DFT (PBEsol) predicts that orthorhombic MgAl<sub>3</sub> (Cmmm) has a unit-cell parameter a of 5.815 Å, a b-axis lattice constant of 8.164 Å and a c lattice constant of 2.953 Å.
DFT (PBE) predicts that Cd at the In position in tetragonal ScIn<sub>2</sub>AlN<sub>4</sub> (P-42m) (25% Cd doping) has a unit-cell parameter a of 4.856 Å, a c lattice constant of 4.833 Å, an average distance from the impurity site to the 4 nearest atoms of 2.242 Å and a ΔV<sub>atom</sub>/V<sub>atom</sub> of 0.571 %.
DFT (PBE) gives gray As (R-3m) a unit-cell parameter a of 3.811 Å, a c lattice constant of 10.78 Å, a calculated density of 5.505 g/cm³, a mean nearest-neighbour distance of 2.552 Å and a minimum nearest-neighbour distance of 2.552 Å. Measurements on As (R-3m) find a = 3.768, c = 10.574 Å (arsenic type) and a density of 5.72 g/cm³ (grey metallic (rhombohedral)).
PBE+D3(BJ) predicts that monoclinic SnSSe (P2/m) has a unit-cell parameter a of 5.929 Å, a b-axis lattice constant of 3.757 Å, a c lattice constant of 6.491 Å, a calculated density of 5.277 g/cm³, a mean nearest-neighbour distance of 2.638 Å and a β (conventional cell) of 90.62 degrees.
DFT (PBE) predicts that rhombohedral ordered AlP<sub>0.5</sub>Sb<sub>0.5</sub> (R3m) has a unit-cell parameter a of 4.139 Å and a c lattice constant of 20.39 Å.
DFT (PBEsol) predicts that Ni2TiO4 (Fd-3m) has a unit-cell parameter a of 8.267 Å, a calculated density of 5.391 g/cm³, a mean nearest-neighbour distance of 1.900 Å and an average bond length from Ni to its 6 closest atoms of 2.035 Å.
rev-vdW-DF2 predicts that rhombohedral SnCdSSe (R3m) has a unit-cell parameter a of 4.112 Å, a c lattice constant of 23.81 Å, a calculated density of 4.890 g/cm³, a mean nearest-neighbour distance of 2.620 Å and a mean interlayer distance of 7.935 Å.
PBE+D3(BJ) predicts that Al substituting for Sn in 2H-SnS2 (P-3m1) (under -1.2% of biaxial strain in the (0001) plane, 1 in 9) has a unit-cell parameter a of 3.623 Å, a c lattice constant of 5.632 Å, an average distance from the impurity site to the 6 nearest atoms of 2.448 Å and a ΔV<sub>atom</sub>/V<sub>atom</sub> of -3.883 %.
DFT (PBEsol) predicts that orthorhombic palladium monosilicide has a unit-cell parameter a of 5.543 Å, a b-axis lattice constant of 3.454 Å, a c lattice constant of 6.076 Å, a calculated density of 7.680 g/cm³, a mean nearest-neighbour distance of 2.430 Å and a minimum nearest-neighbour distance of 2.430 Å. In the lab, PdSi (Pnma) shows a = 5.65, b = 3.4, c = 6.15 Å (powder, X-ray diffraction, on the paper's own axes) and a density of 7.69 g/cm³.
DFT (PBEsol) gives triclinic In<sub>7</sub>GaAsSb<sub>7</sub> (P1) a unit-cell parameter a of 4.542 Å, a b-axis lattice constant of 7.855 Å and a c lattice constant of 15.01 Å.
DFT (PBE) gives monoclinic CdHg<sub>2</sub>Zn<sub>3</sub>Se<sub>6</sub> (Cm) a unit-cell parameter a of 7.310 Å, a b-axis lattice constant of 12.66 Å, a c lattice constant of 7.368 Å, a calculated density of 6.108 g/cm³, a mean nearest-neighbour distance of 2.537 Å and a β (conventional cell) of 109.3 degrees.
DFT (PBEsol) gives Ge at the As position (site 1 of 2) in monoclinic Al<sub>7</sub>P<sub>2</sub>As<sub>2</sub>Sb<sub>3</sub> (Cm) (site fraction 1/6) a unit-cell parameter a of 7.110 Å, a b-axis lattice constant of 4.106 Å, a c lattice constant of 23.89 Å, an average distance from the impurity site to the 4 nearest atoms of 2.457 Å and a ΔV<sub>atom</sub>/V<sub>atom</sub> of 0.014 %.